| Formula | Symmetry | Case | observed | Theory | Remark | Volume per atom [Å3/atom] |
|---|---|---|---|---|---|---|
| C8H8N2Se2 | C2/c, no. 15 | at 3 GPa | - | HSE06+D3 | - | 10 |
| B6NP5 | Pmm2, no. 25 | +3% biaxial strain in the (001) plane | - | PET-MAD-S 1.6 (machine-learned potential) | - | 11 |
| intermetallic Mn2NiAl3 | P4/mmm, no. 123 | - | - | SOGGA | - | 12 |
| Hf2N2Se | P6_3/mmc, no. 194 | -1.6% biaxial strain in the (0001) plane | - | PET-OMat-S (machine-learned potential) | - | 15 |
| ordered HgS0.5Se0.5 | P3m1, no. 156 | - | - | Stillinger-Weber (force field) | - | 27 |
| BeHg2ZnTe4 | R3m | - | - | vdW-DF2 | - | 34 |
| Mn7S2Te5 | R3m | - | - | GGA-PBEsol | - | 27 |
| RbRhSe2 (rubidium rhodium selenide) | R-3m, no. 166 | - | - | r²SCAN | - | 24 |
| intermetallic Sr2PtAuIn12 | I4/mmm, no. 139 | - | - | HSE03 | - | 27 |
| intermetallic BaNiPb2 | Cmcm, no. 63 | - | - | GGA-PBEsol | - | 27 |
| Cs2CaZn2S4 (cesium calcium zinc sulfide) | C2/m, no. 12 | +2% uniaxial strain along [010] | - | HSE | - | 27 |
| AgC4P3 | Ima2 | - | - | r2SCAN+D3(BJ) | - | 20 |
| AgSn2Se3 (silver tin selenide) | Immm, no. 71 | -2% biaxial strain in the (001) plane | - | GGA-PBEsol | - | 23 |
| intermetallic Zr2Ni3Cu3 | R32, no. 155 | - | - | MACE-MPA-0 (machine-learned potential) | - | 14 |
| HfTiP | P-62m | +0.5% uniaxial strain along [11-20] | - | rMS-RPBEl | - | 16 |
| intermetallic Mo4Ag | I4/m, no. 87 | - | - | PET-OMat-S (machine-learned potential) | - | 16 |
| BI3 | P6_3/m, no. 176 | at 6 GPa | BI3 (P63/m) at ambient pressure: volume 38.96 Å³/atom (diffraction) | DFT-LDA | - | 27 |
| Mo2O3 (molybdenum oxide) | R-3c, no. 167 | +1% uniaxial strain along [11-20] | - | r²SCAN | - | 11 |
| N2O | Pnma, no. 62 | - | - | rev-vdW-DF2 | - | 15 |
| Si7Ge2Sn5 | R3m, no. 160 | - | - | r²SCAN | - | 25 |
| intermetallic CoPt2 | I4/mmm, no. 139 | - | - | EAM (force field) | - | 14 |
| antiperovskite Ba3SnO | Pm-3m | - | volume 32.34 Å³/atom (diffraction) | WC | - | 32 |
| Zr3Pd2Si3 (zirconium palladium silicide) | Cmcm, no. 63 | - | - | GGA-PBEsol | - | 17 |
| Sr2HfPtO6 | Fm-3m | at 2.5 GPa | - | r²SCAN | - | 13 |
| CrHfCN | I-4m2, no. 119 | - | - | MACE-MPA-0 (machine-learned potential) | - | 10 |
| intermetallic Mg2NiLi | Fm-3m, no. 225 | - | - | r²SCAN | - | 16 |
| Mg2CdO3 (magnesium cadmium oxide) | P2/m, no. 10 | - | - | WC | - | 11 |
| Pt3Se4Te2 | Cm | - | - | r2SCAN+D3(BJ) | - | 22 |
| rock salt InAs | Fm-3m, no. 225 | at 1 GPa | InAs (F-43m) at ambient pressure: volume 27.79 Å³/atom (diffraction) | HSE | - | 23 |
| intermetallic Zr2TiBi | Cmcm, no. 63 | - | - | GGA-PBEsol | doubtful | 22 |
| PbCd4S5 (lead cadmium sulfide) | I4/mmm, no. 139 | - | - | GGA-PBEsol | - | 21 |
| CrNi6P (chromium nickel phosphide) | P4/mmm, no. 123 | - | - | GGA-PBEsol | - | 10 |